First-principles data

We ran r2SCAN meta-GGA on AlLiO₂ (I4̄2d) and found that its magnetic moment per atom is 0.00 μ_B/atom.
When Ho₂O₆S (C2/c) is calculated with r2SCAN meta-GGA, the volumetric heat capacity at 298 K in the harmonic approximation (r2SCAN) is 2.51 MJ/(m³·K).
We ran r²SCAN, intrinsic part, bands filled at 300 K on Pd7AuGe (Imm2) and found that its r2SCAN SHC is 637 ħ/e S/cm and its SHC for spin along the spin-current direction (r2SCAN) is 349 ħ/e S/cm.
We ran r²SCAN+U on CaV2O4 (I41/a) (remark: the magnetic order is undecided) and found that its maximum local magnetic moment is 1.54 Bohr magnetons, its volume magnetization μ0M is 0.57 T and its ferromagnetic stabilization energy relative to the lowest competing magnetic order is 0.0 meV per magnetic atom. Experimentally, CaV2O4 (antiferromagnetic low-temperature phase, P21/c) has an ordered moment of 1.06 μB (for V, neutron powder diffraction).
We ran DFT-LDA on a (100)-oriented surface of B₂BaPt₂ (I4/mmm) and found that its E_vac − EF is 4.42 eV.
We ran Boltzmann equation in the hybrid HSE06, with B's mass set to 69.7 on B2AsP (I-42d) (temperature: 300, mass of: B, mass: 69.7) and found that its coherence fraction κC/κL at 300 K (HSE06 phonon BTE, one element's mass changed) is 0.00 %, its Γ_4ph/Γ_total of heat-carrying modes (300 K, BTE, HSE06, modified mass for one element) is 2.0 %, its Λ50% of κL accumulation (300 K, BTE, HSE06, one element's mass changed) is 539.2 nm, its κL along a at 300 K (HSE06 BTE, one element's mass changed) is 113.13 W m-1 K-1, its κL along b at 300 K (BTE, HSE06, one element's mass modified) is 113.13 W m-1 K-1 and its lattice thermal conductivity along the c axis at 300 K (BTE, HSE06) with the atomic mass of one element altered is 114.89 W m-1 K-1.
When Hf₂O₆Sn (Pbcn) is calculated with r2SCAN meta-GGA, the magnetic moment per atom is 0.00 μ_B/atom.
We ran r2SCAN meta-GGA on GeNb₂ (Pnma) and found that its energy above the convex hull of competing phases is -16 meV per atom and its N(EF) is 0.37 per eV per atom.